Calculated properties

[PBEsol] HgMg3S2Se2 in P3m1, -3% biaxial strain in the (11-20) plane, other dimensions held: strain energy per atom = 17.55 meV atom⁻¹, average in-plane normal stress (+ tensile, − compressive) = -3.892 GPa
[Tersoff (force field)] ZnO, uniaxial strain ∥ [11-20]: +1%: volume per atom = 11.8 Å³ per atom [lab value: unstrained ZnO (P63mc): volume 11.90 Å³/atom (298 K, diffraction)]
[PBEsol] Ba2ZrPbO6 in No. 123, +0.5% biaxial strain parallel to (110) (remark: doubtful): mh* (harmonic average over directions) = 1.211 m₀
[WC] ordered In0.75Ga0.25P in No. 160: calculated minimum direct band gap = 0.528 eV [lab value: In0.75Ga0.25P (P63mc): band gap 1.6 eV (nanostructure, 10 K, photoluminescence assigned to band-to-band emission)]
[GW (G0W0 from PBE)] LiBeAs in No. 129, +2% strain along [100], no Poisson relaxation: calculated bandgap energy = 1.49 eV
[PET-OMAD-S (machine-learned potential)] ordered Mg0.25Cd0.75O in No. 156, uniaxial strain ∥ [0001]: +0.5%: strain energy per atom = 0.080 meV atom⁻¹, applied uniaxial stress (σ > 0 for tension) = 0.360 GPa
[HSE06] ordered Sn0.25Si0.75 in No. 160, +4.5% biaxial strain parallel to (0001): calculated bandgap energy = 0.49 eV
[r2SCAN+rVV10] VSe2 in No. 164, +2.25% biaxial strain parallel to (0001): density of states N(E) averaged over approximately EF ± 0.4 eV = 0.522 states/eV per atom, max. atomic spin moment ms = 1.296 Bohr magnetons
[MACE-MPA-0 (machine-learned potential)] Ba2SnPbO6 in No. 123: Hill shear modulus = 65.28 GPa, Young's modulus (Voigt–Reuss–Hill average) = 164.3 GPa, c11 = 214.6 GPa, c12 = 66.41 GPa, c13 = 61.45 GPa, c33 = 212.2 GPa
[PBEsol] RuTi in No. 221: density of states N(E) averaged over approximately EF ± 0.2 eV = 0.244 states/eV per atom, average electron speed at the Fermi level = 7.504 10⁵ m/s, Hill shear modulus = 118.9 GPa, Young's modulus (Voigt–Reuss–Hill average) = 305.7 GPa, c11 = 457.4 GPa, c12 = 127.7 GPa
[PBE0] Al2NP in P3m1: calculated bandgap energy = 0.94 eV
[EDIP (force field)] 4H-SiC in No. 186, initial symmetry P63mc: c44 = 142.2 GPa [lab value: C44 169 GPa (hexagonal (4H, 6H), single crystal, one value given for both 4H and 6H)]
[PET-OMat-S (machine-learned potential)] InAlO3 in P63/mmc, +1% uniaxial strain along [0001], other dimensions held (remark: without LO-TO splitting): highest optical phonon frequency at Γ = 723 cm^-1
[rev-vdW-DF2] Zn2HfGeO6 in No. 146, under 4 GPa pressure: electron effective mass m* = 0.31 m₀
[WC] Pt4SSeTe6 in Pm (remark: doubtful: it includes the strain energy of another functional's geometry): ΔEf = -0.17 eV/atom
[r²SCAN] LiInO2 in No. 123, initial symmetry P4mm: crystal density = 6.259 g/cm³, average nearest-neighbour interatomic distance = 2.001 angstrom, lattice constant a = 3.755 angstrom, c lattice constant = 2.894 angstrom, shortest interatomic distance involving In = 2.370 angstrom
[PBE] IrRh2Co9 in No. 189: spin polarisation of the electronic states near the Fermi level = -33.75 %, max. atomic spin moment ms = 1.771 Bohr magnetons
[SCAN] Co2NiCu in I4/mmm: magnetization M = 1.07 μ_B/atom
[PBE] YPtBi in F-43m: ΔEf = -1.01 eV/atom
[non-SCC DFTB (tight binding)] orthorhombic tridymite (SiO2) in No. 20, +1.5% strain along [100], no Poisson relaxation: strain energy per atom = 0.598 meV atom⁻¹, applied uniaxial stress (σ > 0 for tension) = 0.932 GPa
[LDA] LaYAl2O6 in No. 155: lattice constant a = 5.268 angstrom, c lattice constant = 12.74 angstrom, crystal density = 6.144 g/cm³, average nearest-neighbour interatomic distance = 1.968 angstrom
[GFN1-xTB (tight binding)] WMoS2Se2 in No. 156, +1.2% biaxial strain parallel to (0001): strain energy per atom = 3.139 meV atom⁻¹, average in-plane normal stress (+ tensile, − compressive) = 2.233 GPa
[PBE] Tl2Te5 in No. 87: Hill shear modulus = 8.85 GPa, Young's modulus (Voigt–Reuss–Hill average) = 21.27 GPa, c11 = 25.65 GPa, c12 = -1.14 GPa, c13 = 6.33 GPa
[PBE] CdBiS2Cl in No. 62, ε_biax = -3% in the (100) plane, all other strains zero: electron effective mass m* = 0.41 m₀